Computed values

Cl1 Sc1 Se1 in Pmmn (on the lattice of ScSCl) was studied in B1WC, where its theoretical smallest direct gap equals 2.128 eV.
alpha-Bi2O3 in P21/c (+2% uniaxial strain along [100], other dimensions held) was studied in GW (G0W0 from HSE06), where its theoretical smallest direct gap equals 3.870 eV. Experimentally, unstrained Bi2O3 (β, tetragonal, P-421c) has a band gap of 2.58 eV.
BaAl2TiO6 in P4/mmm (on the lattice of BaAl2HfO6) was studied in r2SCAN, where its theoretical smallest direct gap equals 1.036 eV.
Within TM, Cl1 H1 S1 Ti1 in R3m is found to have a theoretical smallest direct gap of 1.587 eV.
Within GW (G0W0 from r2SCAN), Cs2 Cu1 K1 Rb2 Sb2 in R-3m (-2% biaxial strain in the (10-10) plane) is found to have a theoretical smallest direct gap of 1.806 eV.
Within HSE06+D3, C18H10Br2N2 in P21/c is found to have a theoretical smallest direct gap of 3.024 eV and a hole mass (harmonic mean over directions) of 2.751 m_e.
S1 Zn1 in P42/mnm was studied in HSE06, where its theoretical smallest direct gap equals 3.438 eV. In the lab, S1 Zn1 (sphalerite, F-43m) shows a band gap of 3.6 eV.
Al1 B1 Ba1 F2 O3 in P63/m was studied in AM05, where its theoretical smallest direct gap equals 6.565 eV. Experimentally, Al1 B1 Ba1 F2 O3 (P-62c) has an optical gap of 7.52 eV (UV absorption edge).
ordered Sc0.2In0.4Al0.2Ga0.2N in Cm was studied in LDA, where its theoretical smallest direct gap equals 1.484 eV.
Li2 S1 in Pnma was studied in HSE06@PBE, where its theoretical smallest direct gap equals 5.119 eV.
HfSnS4 in C2/m was studied in HSE06+D3(BJ), where its theoretical smallest direct gap equals 1.575 eV.
ordered Sc0.4In0.2Ga0.4N in P-1 was studied in SOGGA11-X, where its theoretical smallest direct gap equals 4.756 eV.
C2N4O4Te3 in C2/c was studied in PBEsol+D3, where its theoretical smallest direct gap equals 0.818 eV.
Se5 Ta2 in Pmmn (-3% biaxial strain in the (001) plane, other dimensions held) was studied in HSE06+D3, where its theoretical smallest direct gap equals 1.149 eV, its hole mass (harmonic mean over directions) equals 0.562 m_e, its energy relative to the unstrained cell equals 14.98 meV/atom and its mean in-plane stress, positive in tension equals -2.343 GPa.
Ag1 Lu1 O2 in P63/mmc (+1.12% shear strain between [0001] and [1-100]) was studied in r2SCAN+rVV10, where its theoretical smallest direct gap equals 2.713 eV.
Within GW (G0W0 from r2SCAN), C14H12O8S4 in P-1 (+1.2% uniaxial strain along [100]) is found to have a theoretical smallest direct gap of 2.962 eV.